Computed values

Compound; Space group; Case; measured; Theory; Remark; Computed band gap [eV]
cubic Ba2 Lu1 O6 V1; Fm-3m, no. 225; constrained to the Ba2ScVO6 lattice; -; PBEsol; -; 1.4
MgPbSn2Te4; P2/m; -; -; r2SCAN; doubtful: the gap is so narrow that the bands may be crossed or inverted; 0.1
CuGeP2; I-42d; +2% biaxial strain in the (001) plane; -; HSE06; -; 0.0
cubic Ge1 Li1 Pd1 Y1; F-43m, no. 216; -; -; HSE12s; -; 0.5
tetragonal zircon BiVO4; I4_1/amd, no. 141; (001) in-plane biaxial strain of +2.25%, no out-of-plane cell relaxation; -; HSE06; -; 4.1
monoclinic Bi1 Ga1 O3; Cm, no. 8; (001) in-plane biaxial strain of -1%; -; revM06; -; 5.1
GaAl3NAs3; P3m1; -; -; PBEsol; -; 0.0
cubic C4 Nb1 V3; Pm-3m, no. 221; -; -; HSE06; -; 0.0
trigonal Cu2 Lu1 O4 Sc1; P-3m1, no. 164; -; -; HSE06; -; 3.8
rhombohedral B2 P1 Sb1; R3m, no. 160; at 4 GPa; -; CAM-B3LYP; -; 3.7
zircon-type LuPO4; I4_1/amd, no. 141; -; optical gap 8.6 eV (host exciton creation energy); r2SCAN; -; 6.9
tetragonal Cu1 Lu3 Sb2 Te2; P-4m2, no. 115; -; -; HISS; -; 2.0
SnPt2S4Se2; P3m1; -1.5% uniaxial strain along [1-100]; -; HSE06+D3(BJ); -; 0.7
tetragonal O6 Sb1 Sc1 Sr2; I4/m, no. 87; (110) in-plane biaxial strain of +1.6%; -; DD-r2SCANH; -; 6.6
trigonal Al1 In1 N3 Sc1; P3m1, no. 156; (0001) in-plane biaxial strain of -1%; -; GW (G0W0 from r2SCAN); -; 2.9
tetragonal Al2 Ba1 Ca1 In2 Te8; P422, no. 89; (001) in-plane biaxial strain of -3%, no out-of-plane cell relaxation; -; DD-PBE0+SOC; -; 1.1
trigonal Ge8 Pb1 Sn3; P3m1, no. 156; (11-20) in-plane biaxial strain of -2.25%; -; sX-LDA; -; 0.0
monoclinic Hf1 N6 Y4 Zr1; C2/m, no. 12; (001) in-plane biaxial strain of -3.6%, no out-of-plane cell relaxation; -; TM; -; 0.0
w-BN; P63mc; +1.2% uniaxial strain along [1-100]; unstrained BN (hexagonal, P63/mmc): band gap 5.9 eV; PBEsol; -; 4.9
elpasolite Cs2KScCl6; -; -; -; MS2; -; 4.6
tetragonal Ir2 Nb1; I4/mmm, no. 139; -; -; PBEsol; -; 0.0
monoclinic Al2 As2 Bi1 In1; Pm, no. 6; -; -; WC; -; 0.0
cubic Ca1 Cu4 In1; F-43m, no. 216; uniaxial strain ε = -0.75% along [001]; -; PBEsol; -; 0.0
hexagonal Co1 Rh1 Ta1; P6_3/mmc, no. 194; (0001) in-plane biaxial strain of +1.5%; -; PBEsol; -; 0.0
rhombohedral Cl6 Pd1 Sr1; R-3, no. 148; -; -; CAM-B3LYP; -; 5.4
Hf2NbCN2; I4mm; -; -; PBEsol; -; 0.0
rhombohedral As1 In7 N2 P4; R3m, no. 160; uniaxial strain ε = -1.5% along [11-20]; -; PBEsol; -; 0.0
rhombohedral Au1 C4 N4 Na3; R3c, no. 161; -; -; optB86b-vdW; -; 4.2
trigonal Ga1 N3 Sc2; P-3m1, no. 164; (0001) in-plane biaxial strain of +1%; -; r2SCAN; -; 1.2
tetragonal Bi1 O1 Sb1 Sr4; I4mm, no. 107; -; -; AM05; -; 0.9
CaGeF6; Fm-3m; -; -; PBE0-1/3; -; 10.6
hexagonal Co1 Ir1 Nb1; P6_3/mmc, no. 194; uniaxial strain ε = +3.6% along [11-20]; -; r2SCAN; -; 0.0